Simulation summary

| Compound | Symmetry | System | expt. | Method | Remark | Result |
|---|---|---|---|---|---|---|
| Pt2Se4Te | P3m1 | - | - | r2SCAN+rVV10 | - | ΔHf -0.35 eV atom⁻¹ |
| CuNi3O4 | Cmmm | - | - | r2SCAN+U | the magnetic order is undecided | maximum local moment m_max 1.66 μ_B; saturation magnetization 0.00 T; FM stabilisation energy against the most favourable competing order -113 meV per magnetic atom |
| Co3DyMn2 | P6_3mc | - | - | r2SCAN meta-GGA | 4f moments left out; the magnetic order is undecided | maximum local moment m_max 3.98 μ_B; saturation magnetization 0.55 T; absolute DOS spin polarization at EF 2 %; FM stabilisation energy against the most favourable competing order -1 meV per magnetic atom |
| B2Hf7 | P-6m2 | no spin | - | r2SCAN meta-GGA | - | theoretical density 12.87 g/cm^3; cohesive energy (E_coh) 6.66 eV atom⁻¹; density of states at the Fermi energy 0.493 per eV per atom |
| molybdenum dioxide | I4_1/amd | - | MoO2 (rutile-type): density = 6.47 g/cm³ | r2SCAN+U | - | theoretical density 5.47 g/cm^3; energy relative to competing phases 146 meV/atom; density of states at the Fermi energy 0.17 per eV per atom |
| Ba2Mn2O5 | Ama2 | - | - | r2SCAN meta-GGA | - | net magnetic moment μ 0.00 μ_B/atom |
| Mg2Cr2S5 | P2/m | - | - | r2SCAN+rVV10 | - | ΔHf -1.33 eV atom⁻¹ |
| AuLiSe2 | C2/m | - | - | r2SCAN+rVV10 | - | net magnetic moment μ 0.00 μ_B/atom |
| Al2Be15Mn2 | P-6m2 | - | - | a learned potential, on a structure that the potential relaxed and DFT didn't | - | volume after relaxation with a machine-learning interatomic potential instead of DFT 8.85 Å³ per atom; MLIP formation energy (MLIP-relaxed structure, no DFT relaxation) -0.097 eV atom⁻¹; MLIP energy above competing phases (MLIP-relaxed structure, no DFT relaxation) 0.0 meV/atom |
| Cs3S10Sc3Ti2 | Cm | - | - | rev-vdW-DF2 | - | ΔHf -1.71 eV atom⁻¹ |
| AlCu2FeO4 | P-3m1 | - | - | r2SCAN+U | - | average volume per atom 10.7 Å³ per atom |
| FeO3 | Imma | - | - | HSE06 hybrid DFT | - | ΔHf -0.59 eV atom⁻¹ |
| Co5La4Ru | C2/m | double counting: fixed, bands: r2scan, kelvin: 600 | - | r2SCAN+DMFT at 600 K with a fixed double counting, paramagnetic | - | DMFT spectral gap in the paramagnetic state 0.0 eV; maximum persistent local magnetic moment along one axis in the paramagnetic state (DMFT) 0.41 μ_B; maximum instantaneous local moment along a single axis (DMFT) 1.48 μ_B |
| MnO3 | P2/c | - | - | DFT (PBEsol) | the magnetic order is undecided | net magnetic moment μ 0.00 μ_B/atom |
| Fe4MnO24Sc3Y8 | Cc | - | - | r2SCAN meta-GGA | - | average volume per atom 11.6 Å³ per atom |
| fluorite-type mercuric fluoride | - | - | formation enthalpy = -422.6 kJ/mol (fluorite (C1), 298.15 K) | r2SCAN meta-GGA | - | ΔHf -1.61 eV atom⁻¹ |
| yttrium monocarbide | Pnma | - | - | r2SCAN+rVV10 | - | theoretical density 5.00 g/cm^3; energy relative to competing phases 51 meV/atom; cohesive energy (E_coh) 6.45 eV atom⁻¹; density of states at the Fermi energy 0.27 per eV per atom |
| Cs2O3Pb | Cmcm | - | - | r2SCAN+rVV10 | - | net magnetic moment μ 0.00 μ_B/atom |
| orthorhombic gallium(III) selenide | - | - | Ga2Se3 (Cc): volume = 24.56 Å³/atom (diffraction) | r2SCANh | - | average volume per atom 25.2 Å³ per atom |
| Co3Si2TcV2 | Pn-3m | - | - | r2SCAN meta-GGA | - | theoretical density 7.66 g/cm^3; energy relative to competing phases 36 meV/atom; cohesive energy (E_coh) 5.35 eV atom⁻¹; density of states at the Fermi energy 0.49 per eV per atom |
| zircon-type ScAsO4 | I41/amd | - | - | DD-r2SCANH with spin-orbit coupling | - | theoretical band gap 7.29 eV |
| BiLi5O | Pna2_1 | - | - | r2SCAN+rVV10 | - | theoretical density 4.08 g/cm^3; energy relative to competing phases 18 meV/atom; cohesive energy (E_coh) 3.12 eV atom⁻¹ |
| Fe2(SO4)2(OH)2·7H2O | P1 | - | - | derived from the RPA on the spins' coupling (on r2SCAN+U's orbitals) | - | RPA stabilization energy of the lowest antiferro- or ferrimagnetic order over FM 41 meV per magnetic atom |
| CoFe3La8N12Si4Ti4 | P-42m | - | - | r2SCAN meta-GGA | - | average volume per atom 15.7 Å³ per atom |
| CaBiFeO4 | Pmc21 | - | - | r2SCAN+U | - | net magnetic moment μ 0.00 μ_B/atom |
| SrB4O7 | C2 | - | SrB4O7 (orthorhombic Pmn21): optical gap = 10.33 eV (optical absorption edge) | HSE06 hybrid DFT | - | theoretical band gap 9.09 eV |
| lithium iron arsenate | I2_12_12_1 | - | - | r2SCAN+U | - | average volume per atom 13.2 Å³ per atom |
| ScRh3O6 | Pc | - | - | r2SCAN meta-GGA | - | average volume per atom 10.8 Å³ per atom |
| tellurium tetrafluoride | P2_12_12_1 | - | formation enthalpy = -1032.2 kJ/mol, or -2.1396 eV/atom (298 K) | r2SCAN+rVV10 | - | ΔHf -2.27 eV atom⁻¹ |
| Cr2CoP3 | Pnma | (011) surface | - | r2SCAN meta-GGA | - | WF 5.15 eV |
| beta-Li3PO4 | Pmn21 | - | - | r2SCAN meta-GGA | - | shear modulus 46 GPa; Young's modulus E 115 GPa |
| MgHfZn2 | P3m1 | - | - | r2SCAN meta-GGA | the magnetic order is undecided | maximum local moment m_max 0.45 μ_B; saturation magnetization 0.09 T; absolute DOS spin polarization at EF 30 %; FM stabilisation energy against the most favourable competing order 1 meV per magnetic atom |